Computed values

Measurements on KIO4 (I41/a) find a volume of 17.49 Å³/atom (diffraction). Calculations on scheelite-type potassium periodate with HSE06+D3 yield a mean atomic volume of 16.7 Å3/atom.
Experiment gives KIn(TeO3)2 (Pnma) a volume of 16.01 Å³/atom (298 K, diffraction). Calculations on KIn(TeO3)2 (Pnma) with MS2 yield a mean atomic volume of 16.2 Å3/atom.
As measured, CsH (Fm-3m) has a formation enthalpy of -54.2 kJ/mol (rock-salt, 298 K). Calculations on rock salt cesium hydride (Fm-3m) with SCAN yield a ΔH_f of -0.27 eV/atom.
Experimentally, Li2ZrO3 (C2/c) has a = 5.422, b = 9.022, c = 5.419 Å (neutron powder diffraction, on the paper's own axes). Calculations on monoclinic lithium zirconate (C2/c) with vdW-DF3-opt2 yield a cell length a of 5.344 angstrom, a unit-cell parameter b of 9.047 angstrom, a length of lattice vector c of 5.381 angstrom and an angle between the a and c axes of 111.57 degrees.
In experiments on SrS (Fm-3m), the formation enthalpy is -473 kJ/mol (298 K, thermochemical tables). Calculations on rock-salt SrS (Fm-3m) with vdW-DF3-opt2 yield a ΔH_f of -2.30 eV/atom.
Experiment gives UO (Fm-3m) a volume of 14.89 Å³/atom (diffraction). With B3LYP, we obtain for rock salt uranium monoxide a mean atomic volume of 15.9 Å3/atom.
With PBE+U, we obtain for Mn3O4 (I41/amd) a top Γ-point phonon frequency ν_max with the long-range dipole-dipole (LO-TO) correction of 653 cm⁻¹.
Measurements on LaS (Fm-3m) find a cohesive energy of 281.16 kcal/mol. With r²SCAN, we obtain for rock-salt LaS (Fm-3m) a crystal cohesive energy of 5.88 eV/atom.